DFT results

crystal & space group & case & functional & remark & result & experimental value \\
\hline
(11$\bar{2}$1)-oriented C40 NbSi$_2$ surface & P6$_2$22, No. 180 & - & the study of adsorption in BEEF-vdW (on RPBE's structures) & - & standard deviation σ$_{BEEF}$ of the binding energy of adsorbed CO 0.11 eV & - \\
CoPt$_7$ & Fm$\bar{3}$m, No. 225 & - & DFT-r2SCAN & - & E$_{form}$ -0.08 eV atom⁻¹ & - \\
ScTi$_2$N$_2$ & Immm, No. 71 & - & r²SCAN+rVV10 & - & magnetic moment per atom 0.00 μB/atom & - \\
(0001)-oriented hcp Mg surface & P6$_3$/mmc, No. 194 & - & RPBE & - & DFT-RPBE adsorption energy E$_{ads}$ of H 0.01 eV; DFT-RPBE adsorption energy E$_{ads}$ of S -1.78 eV; RPBE adsorption energy of H relative to that of S 1.79 eV & - \\
Rh3Te2 & Cmcm & - & r²SCAN+rVV10 & - & magnetic moment per atom 0.00 μB/atom & - \\
HgZn$_3$Te$_4$ & Pmn2$_1$, No. 31 & neutral zinc vacancy defect & DFT-r2SCAN & - & vacancy-induced Δμ$_{tot}$ 0.00 μ_B & - \\
CoSc$_{16}$Ge$_{15}$O$_{56}$ & R$\bar{3}$m, No. 166 & - & DFT-r2SCAN & the magnetic order is undecided & maximum magnetic moment on an individual atom 0.87 μ_B; magnetization 0.01 T & - \\
SrYPd2 & P4/mmm & (110) surface & r²SCAN+rVV10 & - & work function 2.87 eV & - \\
BaGe$_2$P$_2$ & P4$_2$mc, No. 105 & - & r²SCAN+rVV10 & - & surface energy of the most stable facet and termination 0.83 J m⁻² & - \\
(211)-oriented FeTe$_2$ surface & Pa$\bar{3}$, No. 205 & - & DFT-r2SCAN & - & r²SCAN ΔE$_{ads}$(O) 0.874 eV; DFT-r2SCAN OOH adsorption energy 3.30 eV; r²SCAN adsorption energy difference ΔE_O − ΔE_OOH -2.42 eV & - \\
WZ InP & - & - & DFT-HSE06 & - & calculated smallest valence-to-conduction band separation at the same k-point 1.42 eV; calculated band gap including spin-orbit coupling 1.38 eV & InP (P63mc): band gap 1.42 eV (nanostructure, 300 K, photoluminescence) \\
(103)-oriented Sc$_4$NiIr$_3$ surface & I4/mmm, No. 139 & - & DFT-r2SCAN & - & surface energy σ 1.98 J m⁻² & - \\
(11$\bar{2}$0)-oriented LaPd$_5$ surface & P6/mmm, No. 191 & - & RPBE & - & DFT-RPBE adsorption energy E$_{ads}$ of H -0.588 eV; adsorption energy of CO calculated with the RPBE functional -1.70 eV; energy of adsorption of H minus that of CO using the Hammer–Hansen–Nørskov revised PBE (RPBE) functional 1.11 eV & - \\
AgInSe$_2$ & R$\bar{3}$m, No. 166 & - & r²SCAN+rVV10 & - & crystal density 7.13 g/cm3; ΔE vs. competing phases 23 meV per atom; cohesive energy 3.28 eV atom⁻¹; D(E$_F$) 0.17 per eV per atom & AgInSe2 (I-42d): cohesive energy 3.122 eV per atom (mass spectrometry); AgInSe2 (chalcopyrite, I-42d): density 5.81 g/cm³ (X-ray) \\
gamma-TiAl & P4/mmm & (110) surface & DFT-r2SCAN & - & work function 4.09 eV & - \\
(103)-oriented Ni$_3$Pt$_4$Al surface & I4/mmm, No. 139 & - & DFT-r2SCAN & - & surface energy σ 2.14 J m⁻² & - \\